Simulation summary

compound	symmetry	case	method	calculated VBM–CBM gap [eV]	lab value
BiHgBaNa	F-43m	biaxial ε∥ = +1%, (111) plane	GW (G0W0 from r2SCAN)	1.2	-
RuTiZrHfN4	P2/m	-	LDA	0.0	-
Mo5Zr3	Im-3m	-	r2SCAN+rVV10	0.0	-
ordered Sn0.25Ge0.75Se0.5Te0.5	R3m	[1-100] axis strained uniaxially by -0.75%	rev-vdW-DF2	0.4	-
Ca2GeSe4	Cmmm	-	HLE17	0.1	-
cassiterite (SnO2)	-	-	DD-PBE0	3.2	band gap = 3.8 eV (rutile, powder, UV-vis-NIR diffuse reflectance)
TaN	P-62m	shear strain of +1.2% between the [1-100] and [11-20] directions	LDA	0.0	unstrained TaN (ε, hexagonal, P-62m): band gap = 0 eV (a metal, no gap)
Tl4Sb3PS4	Cm	-	r2SCAN	0.0	-
AgCoBa2N	P4/mmm	-	HSE06	0.0	-
RbBaHgBi	F-43m	-	HSE06	1.1	-
ordered Mg0.5Cd0.5Se	I-42d	-	HSE06	2.5	-
TlInCl6	C2	-1.2% biaxial strain in the (001) plane	M05	4.9	-
BiSe2	C2/m	-0.75% biaxial strain in the (001) plane	LDA	0.6	-
Li2CaMgCl6	R3	-	HSE06	7.1	-
Zn2PN3	Cmce	-	rSCAN	2.0	Zn2PN3 (Cmc21): band gap = 3.7 eV (powder, diffuse reflectance)
Pb7SnS6Se2	C2/m	-1.5% biaxial strain in the (100) plane	GW (G0W0 from r2SCAN)	0.2	-